Benchmark for TaPd2 (Immm)

Volume
- calculated, rev-vdW-DF2: 15.68 Å³/atom
- calculated, optB88-vdW: 15.87 Å³/atom
- calculated, GGA-PBE: 15.89 Å³/atom
- calculated, SCAN+rVV10: 15.22 Å³/atom
- calculated, r²SCAN: 15.54 Å³/atom
- calculated, LDA: 14.9 Å³/atom
- calculated, PET-MAD-S 1.6 (machine-learned potential): 15.49 Å³/atom
- calculated, PET-OMAD-S (machine-learned potential): 15.28 Å³/atom
- calculated, OFR2: 15.32 Å³/atom
- calculated, HSE06: 15.51 Å³/atom
- calculated, vdW-DF3-opt1: 15.44 Å³/atom
- calculated, optPBE-vdW: 16.01 Å³/atom
- calculated, rVV10: 16.3 Å³/atom
- calculated, GGA-PBEsol: 15.27 Å³/atom
- measured: 15.36 Å³/atom (diffraction)